GW (G0W0@PBE) predicts that PbSnO3 (P4mm) has a calculated band gap of 2.49 eV. As measured, PbSnO3 (Fd-3m) has a band gap of 2.8 eV (powder, UV-vis diffuse reflectance).
PBE predicts that monoclinic Na2CO3 (-2.4% biaxial strain in the (001) plane) has a lowest optical phonon at the zone centre (negative if imaginary) of -82.44 cm⁻¹, a mean electronic relative permittivity of 2.333 and a long-wavelength refractive index (mean over directions) of 1.527. As measured, unstrained Na2CO3 (C2/m) has a refractive index of 1.535 (powder).
PW91 predicts that MnPd2Ge (Fm-3m) (on the lattice of MnCo2Ge) has a density of states within about 0.2 eV of the Fermi level of 0.529 states/eV per atom, a mean Fermi velocity of 4.963 10⁵ m/s, a spin polarisation near the Fermi level of -33.55 % and a largest spin moment on one atom of 3.207 μB.
PBE gives La2NiSiO6 (P4/mmm) (remark: not the ground state; doubtful: it includes the strain energy of another functional's geometry) an energy of formation of -2.66 eV per atom.
PBEsol predicts that K3Cl2Br (P-3m1) (remark: without LO-TO splitting) has a top optical phonon of 130 cm⁻¹.
vdW-DF predicts that hexagonal Ni2In (P63/mmc) (remark: doubtful: it includes the strain energy of another functional's geometry) has an energy of formation of 0.10 eV per atom.
GW (G0W0@PBE) predicts that Li3Bi (P63/mmc) (-2.4% uniaxial strain along [0001]) has a calculated smallest direct gap of 1.543 eV.
r²SCAN gives C36 NbCo2 (P63/mmc) (at 20 GPa) a change in volume of -6.554 %.
AM05 gives SnP (Fm-3m) (on the lattice of SnAs) a density of states within about 0.2 eV of the Fermi level of 0.349 states/eV per atom and a mean Fermi velocity of 13.15 10⁵ m/s.
PBEsol predicts that B1 PbTe (-1.2% uniaxial strain along [001]) has an energy relative to the unstrained cell of 2.081 meV/atom and a uniaxial stress, positive in tension of -1.647 GPa.
r²SCAN predicts that Zr2TaCo2Si3 (Cmc21) (-1.6% biaxial strain in the (001) plane) has a density of states within about 0.4 eV of the Fermi level of 0.599 states/eV per atom.
PBEsol gives a 2D sheet of Sn2GeS6 (on the lattice of Sn2GeSe6) an ionization potential of 6.93 eV.
MACE-MPA-0 (machine-learned potential) predicts that NaGaSe2 (I4/mcm) has a volume of 24.3 Å³ per atom.
LDA gives WMoN2 (P-3m1) a volume of 9.8 Å³ per atom.
PBEsol predicts that SnSiSe4 (C2) (-4.5% biaxial strain in the (010) plane, other dimensions held) has a mean electron mass of 0.30 electron masses.
r²SCAN predicts that ZrVO4 (Pmc21) has a density of states within about 0.4 eV of the Fermi level of 0.129 states/eV per atom, a spin polarisation near the Fermi level of 99.25 % and a largest spin moment on one atom of 0.778 μB.